First-principles data

Zr2CrAu in Fm-3m | r²SCAN (remark: doubtful: a missing or small moment may come from starting with too little spin, or none) | minimum optical phonon frequency ω_min at the Γ point (imaginary modes negative): 132.4 cm^-1
Ir2SnPb3 in Pn-3m, #224, under +3% shear between [001] and [110] | PET-OMAD-S+D3(BJ) (machine-learned potential) | strain energy per atom: 1.193 meV atom⁻¹ | shear component of the stress tensor: 0.574 GPa
cubic Nb3Sn, uniaxial strain ∥ [111]: +2% | GGA-PBEsol | DOS within ~0.2 eV of EF: 1.377 states/eV per atom | strain energy per atom: 1.381 meV atom⁻¹ | longitudinal stress in uniaxial tension (+) or compression (−): 1.343 GPa
Zr3SiSe in Cmcm, #63, biaxial ε∥ = +2.4%, (001) plane | GGA-PBEsol | atomic volume: 20.6 Å³/atom
ordered Na1.5Li0.5Te in P-4m2, #115 | HSE06+BSE | refractive index at 589 nm including excitonic effects: 2.643
HfZr3Zn2In2 in I4mm | r²SCAN | enthalpy of formation: -0.32 eV/atom
ordered Na0.5Li0.5AlO2 in R-3m, #166, 1/1 superlattice | r²SCAN | calculated bandgap: 6.50 eV
WGe2 in I4/mmm, #139, uniaxial strain ∥ [100]: +1.5% | r²SCAN | calculated bandgap: 0.00 eV
CuGeAsSe in R3m, #160 | vdW-DF3-opt2 | calculated bandgap: 0.00 eV
Cs2SnH6 in Fm-3m, #225 | r²SCAN | hole eff. mass (directional harmonic avg.): 1.467 m0
Ag2O3 in Fdd2, #43 | SevenNet-0 (machine-learned potential) | atomic volume: 13.7 Å³/atom; vs lab value: volume 12.36 Å³/atom (diffraction)
Ti3Ru4Cu in R-3m | SCAN | enthalpy of formation: -0.57 eV/atom